DFT results

Calculations on AuCl2Li [I-42d] with r²SCAN yield a density of 4.954 g/cm³, a mean distance to the nearest neighbour of 2.413 Å, a lattice constant a of 5.741 Å, a lattice constant c of 11.18 Å and a mean distance from the Au site to its 4 nearest neighbours of 2.583 Å.
Calculations on GeSc2Se [P63/mmc] with r²SCAN yield a density of 4.753 g/cm³, a mean distance to the nearest neighbour of 2.730 Å, a lattice constant a of 3.864 Å, a lattice constant c of 13.05 Å and a mean distance from the Se site to its 6 nearest neighbours of 2.837 Å.
With r²SCAN, we obtain for C2GeSn5 [R3m] a density of 6.427 g/cm³ and a mean distance from the Sn site to its first shell of neighbours of 2.784 Å.
Calculations on H6IrK2Na [Fm-3m] (+0.8% biaxial strain in the (110) plane) with r²SCAN yield a density of 3.809 g/cm³, a mean distance to the nearest neighbour of 1.981 Å, a shortest distance from Ir to its first shell of neighbours of 1.683 Å, a longest distance from Ir to its first shell of neighbours of 1.684 Å and a strain normal to the (110) plane of -0.401 %.
With r²SCAN, we obtain for AsGa4NSb2 [I-42m] a density of 5.764 g/cm³, a mean distance to the nearest neighbour of 2.233 Å, a lattice constant a of 5.637 Å, a lattice constant c of 11.08 Å and a mean distance from Sb to its 4 nearest neighbours of 2.592 Å.
Calculations on In2Se [C2/m] with PBEsol yield a density of 6.462 g/cm³, a mean distance to the nearest neighbour of 2.830 Å, a lattice constant a of 12.80 Å, a lattice constant b of 4.138 Å, a lattice constant c of 6.337 Å and a β of the conventional cell of 109.1 °. Experiment gives In2Se (phase not stated) a density of 6.17 g/cm³.
Calculations on NbRuZn [P63/mmc] with PBEsol yield a density of 9.755 g/cm³, a mean distance to the nearest neighbour of 2.572 Å, a lattice constant a of 4.358 Å, a lattice constant c of 5.367 Å and a mean distance from the Zn site to its 11 nearest neighbours of 2.730 Å.
Calculations on AuBHg2Se4 [I-4] with r²SCAN yield a density of 8.005 g/cm³, a mean distance to the nearest neighbour of 2.301 Å, a lattice constant a of 5.830 Å, a lattice constant c of 11.29 Å and a mean distance from the Au site to its 4 nearest neighbours of 2.593 Å.
Calculations on AuLaS3Sr [Cmcm] with HSE06 yield a density of 5.825 g/cm³, a mean distance to the nearest neighbour of 2.658 Å, a lattice constant a of 4.119 Å, a lattice constant b of 13.34 Å, a lattice constant c of 10.78 Å and a mean distance from the La site to its 6 nearest neighbours of 2.920 Å.
Calculations on HfScB4 [P6/mmm] (2 + 2 superlattice) with r²SCAN yield a density of 7.408 g/cm³, a mean distance to the nearest neighbour of 2.046 Å, a lattice constant a of 3.138 Å, a lattice constant c of 14.02 Å, a mean distance from Sc to its 12 nearest neighbours of 2.529 Å and a mean distance from Hf to its 12 nearest neighbours of 2.512 Å.
With PBEsol, we obtain for BiMn4Pd4Sb3 [P-43m] a density of 8.662 g/cm³, a mean distance to the nearest neighbour of 2.650 Å, a lattice constant a of 6.161 Å and a mean distance from the Pd site to its 8 nearest neighbours of 2.668 Å.
With r²SCAN, we obtain for HfPt8 [I4/mmm] a density of 20.51 g/cm³, a mean distance to the nearest neighbour of 2.784 Å, a lattice constant a of 8.430 Å, a lattice constant c of 3.962 Å and a mean distance from the Hf site to its 12 nearest neighbours of 2.790 Å. In experiments on HfPt8 (I4/mmm), a = 8.4, c = 3.955 Å (polycrystal, X-ray diffraction at room temperature).